compound & space group & system & theory & remark & calculated minimum direct band gap [eV] & expt. \\
\hline
Zn₂BeTe₂Se & Cm, no. 8 & - & HSE06 & - & 2.357 & - \\
selenium & C2/c, no. 15 & +0.5% (001) biaxial strain & HSE06+D3(BJ) & - & 1.823 & unstrained Se (P3221): smallest direct gap = 1.95 eV (at an unstated temperature) \\
CdGeGa₂O₅ & P3m1, no. 156 & - & revM11 & - & 7.314 & - \\
WSe2 & P-6m2 & +1.8% shear strain between [11-20] and [1-100] & HSE06 & - & 1.955 & unstrained WSe2 (P63/mmc): smallest direct gap = 1.62 eV (spectroscopic ellipsometry) \\
Al₈PAs₃Sb₄ & C2, no. 5 & uniaxial [010] strain of +1.5% & HSE06@PBE & - & 1.943 & - \\
AlIn₂PAs₂ & P3m1, no. 156 & pressurized to 1.5 GPa & HSE12s & - & 1.365 & - \\
cubic aluminum nitride & F-43m, no. 216 & - & GW (G0W0@HSE06) & - & 6.503 & AlN (F-43m): smallest direct gap = 5.93 eV (film, spectroscopic ellipsometry) \\
AlAgGeS₄ & I-4, no. 82 & - & PBEsol & - & 2.220 & - \\
CHP5O3 & Cc & - & evGW@r²SCAN & - & 2.252 & - \\
lead sulfite & P2₁/m, no. 11 & [010]–[100] shear strain: +3.6% & r2SCAN & - & 3.772 & - \\
AlGaInSb₃ & Cm, no. 8 & uniaxial [001] strain of -1.5% & evGW0@r²SCAN & doubtful: the k-mesh, or the interpolation on it, may be too coarse & 1.200 & - \\
cesium auride & Pm-3m, no. 221 & pressurized to 8 GPa & WC & - & 0.421 & - \\
TiPd2O6 & P-31m & - & MS2 & - & 1.418 & - \\
LuOBiS₂ & P4/nmm, no. 129 & - & MVS & - & 1.096 & - \\
C₁₈H₁₆Cl₂N₄O₂S₂ & P-1, no. 2 & - & HSE06+D3 & - & 3.638 & - \\
C3H9ISn & P21/m & - & PBE0 & - & 5.832 & - \\